DFT results

crystal  space group  system  expt.  method  remark  magnetic moment [μB/atom]
CoFe  #166  (11$\bar{2}$0) facet, 6.2 Å thick layer  -  DFT-PBE  -  2.17
FeAl  #221  (110) facet, 16.3 Å thick layer  -  DFT-PBE  -  0.53
PbMnCl$_2$I$_2$  #10  freestanding sheet, 2L  -  DFT-PBE  -  0.83
Hf4TiCrC2N4  Amm2  -  -  DFT-r2SCAN  doubtful  0.22
RuFeCl6  R3  -  -  DFT-PBE  -  0.75
MgMn$_6$Ge$_6$  #191  -  saturation moment per atom = 0.9385 μB (polycrystal, in a saturating field, 5 K, magnetisation at 9 T)  DFT-PBEsol  -  0.87
Sr2NiWO6  I4/m  -  -  DFT-PBEsol  not the ground state  0.20
TaMn$_2$Al  #225  (110) facet, 4.2 Å thick layer  -  DFT-PBEsol  -  0.81